DFT results

[PBEsol] PtOSe (P3m1) (remark: doubtful: it includes the strain energy of another functional's geometry): E_f = -0.30 eV per atom
[GFN1-xTB (tight binding)] Si2CGe (P-4m2), uniaxially strained by -1% along [110]: volume = 16.2 Å3/atom
[PET-MAD-S 1.6 (machine-learned potential)] MoC (molybdenum monocarbide) (P6_3/mmc), at a pressure of 10 GPa: volume = 10.1 Å3/atom
[PET-OMat-S (machine-learned potential)] MnFeNi6 (P4/mmm): bulk elastic modulus = 180 GPa
[GW (G₀W₀@PBE)] HfGeO4 (hafnium germanate) (P-4m2), constrained to the HfZrO4 lattice: calculated min. direct gap = 0.727 eV
[PBE] Zn2HfSnO6 (R3), under biaxial strain of -0.8% in the (10-10) plane: volume = 11.7 Å3/atom
[PBE0@PBE] PbSeO3, sheet, +3% biaxial strain in its plane: calculated min. direct gap = 5.632 eV
[r²SCAN] HfNb2CN2 (P3m1): unit-cell parameter a = 3.165 Å, unit-cell parameter c = 7.753 Å, density = 9.981 g/cm³, ⟨dNN⟩ = 2.224 Å
[PET-OMat-S+D3(BJ) (machine-learned potential)] Sc2In2GaN5 (Cm): volume = 11.5 Å3/atom
[mBJ] Ba3SrZr2O8 (Amm2), uniaxially strained by +3% along [001] (remark: doubtful): electron effective mass = 0.64 m_e
[GW (G₀W₀@PBE)] Ga2AlP3 (P3m1), uniaxially strained by -2.4% along [1-100]: calculated bandgap = 1.88 eV
[PBEsol] KLaSn2O6 (P4/mmm): volume = 13.3 Å3/atom
[MACE-MPA-0 (machine-learned potential)] CaNi2O4 (I4_1/a), under biaxial strain of +2.4% in the (001) plane: strain energy per atom = 4.525 meV atom⁻¹, mean in-plane normal stress in the tension-positive convention = 2.565 GPa
[MACE-MPA-0 (machine-learned potential)] HfCrCN (P3m1): volume = 10.2 Å3/atom
[LDA] In3Al5N8 (P3m1), uniaxially strained by +4.5% along [0001] (remark: doubtful: the gap is so narrow that the bands may be crossed or inverted): calculated bandgap = 0.10 eV
[GLLB-SC] SiO2 (P6222), +3% biaxial strain in the (10-10) plane (remark: doubtful): hole conductivity effective mass (directional harmonic mean) = 2.507 m_e
[r²SCAN] Ga3Al2P2As3 (R3m) (remark: doubtful: it includes the strain energy of another functional's geometry): E_f = -0.56 eV per atom
[PW91] LiNi (Pm-3m) (remark: doubtful): mean density of states in a window of roughly ±0.2 eV centred on EF = 0.777 states/eV per atom
[PBEsol] InBN2 (Cm): mean distance between the boron site and the 4 closest atoms = 1.691 Å
[PBE] Sr2TiSnO6 (Fm-3m), uniaxially strained by +1% along [110] (remark: doubtful: the result may have an error that comes from the set-up or the analysis): electron effective mass = 2.65 m_e
[PBE] baddeleyite-type NbNO (P21/c), +3% uniaxial strain along [001], other dimensions held: ⟨dNN⟩ = 2.013 Å, shortest bond length from Nb to its first coordination sphere = 1.994 Å, largest Nb–ligand distance in the first coordination shell = 2.286 Å
[PBEsol] Cd3HgSTe3 (Pm), under biaxial strain of -0.5% in the (100) plane: strain energy per atom = 0.472 meV atom⁻¹, mean in-plane normal stress in the tension-positive convention = -0.393 GPa
[WC+SOC] WZ gallium arsenide: calculated bandgap = 0.15 eV; vs measured: GaAs (phase not stated): band gap = 1.43 eV (low-temperature grown)
[PBE] Ge3SiO8 (C2/m), uniaxially strained by -0.8% along [100]: calculated bandgap = 2.40 eV
[GFN1-xTB (tight binding)] Ga3AlP3Sb (Pmm2) (remark: without LO-TO splitting): highest-frequency Γ mode without LO–TO splitting = 402 cm⁻¹
[PBE] B4PAsSb2 (Pm): hole conductivity effective mass (directional harmonic mean) = 0.253 m_e
[r²SCAN] Fe7Co5Ni2 (P2/m), under biaxial strain of +2% in the (001) plane: net spin moment = 2.21 Bohr magnetons per atom
[r²SCAN] Si5C3Ge2 (Imm2), under biaxial strain of +3% in the (001) plane: calculated bandgap = 0.00 eV
[MACE-MPA-0 (machine-learned potential)] MnSi (manganese monosilicide) (Pm-3m) (remark: without LO-TO splitting): highest-frequency Γ mode without LO–TO splitting = 217 cm⁻¹; vs measured: MnSi (P213): highest zone-centre phonon = 452 cm⁻¹ (single crystal, 17 K, Raman scattering)
[PET-OMat-S (machine-learned potential)] GaAlPN (Pmm2): volume = 15.5 Å3/atom
[r²SCAN] In6PAs2Sb3 (Cm): mean density of states in a window of roughly ±0.4 eV centred on EF = 0.396 states/eV per atom
[PBEsol] Rb4ZrSe4 (P-43m), under biaxial strain of +1% in the (110) plane: electron effective mass = 0.44 m_e